How well do first-principles methods describe Pb3Zn3WO6(PO4)2 (P321)?

### Volume
| source | value | notes |
|---|---|---|
| HSE | 13.96 Å³/atom | calculated |
| r2SCANh | 13.69 Å³/atom | calculated |
| r2SCAN+rVV10 | 13.53 Å³/atom | calculated |
| r²SCAN | 13.75 Å³/atom | calculated |
| measured | 13.79 Å³/atom | 293 K, diffraction |